Calculated properties

crystal, space group, system, functional, theoretical smallest direct gap [eV], experiment
molybdomenite (lead selenite), -, -, PBE0@PBE, 4.678, band gap 3.17 eV
hexagonal WSi2, P6222, -, HSE, 1.142, -
Cs2O (cesium oxide), #166, -, GLLB-SC, 4.058, "smallest direct gap 2.2 eV (powder, 4.2 K, optical absorption)"
ottemannite tin sesquisulfide, -, -, HSE, 1.165, -
MnHfO3, #161, +1.5% biaxial strain parallel to (0001), GGA-PBE, 2.124, -
SnSi11, #8, P = 4 GPa, GFN1-xTB (tight binding), 0.216, -
ordered Sn0.25Ge0.75O2, #12, "[001] axis strained by +1%, remaining dimensions unchanged", HSE06@PBE, 3.291, -
Ta3VO10, Amm2, -, HSEsol, 3.368, -
BaSnO2, Cmc21, -, GGA-PBE, 1.312, -
Mg2AsF, R-3m, at 10 GPa, HSE, 2.574, -
wurtzite cadmium sulfide, -, -2.4% biaxial strain parallel to (11-20), HSE06@PBE, 2.121, "unstrained CdS (wurtzite, P63mc): band gap 2.45 eV"
PbSi2C3, #156, -, GW (G0W0@PBE), 1.905, -